Simulation summary

Formula & Method & Calculated band gap [eV] & experimental value \\
\hline
n = 2 Ruddlesden–Popper Sr$_3$Ti$_2$O$_7$ & HSE06 & 3.4 & band gap = 3.22 eV (powder, photoelectrochemical photocurrent spectrum) \\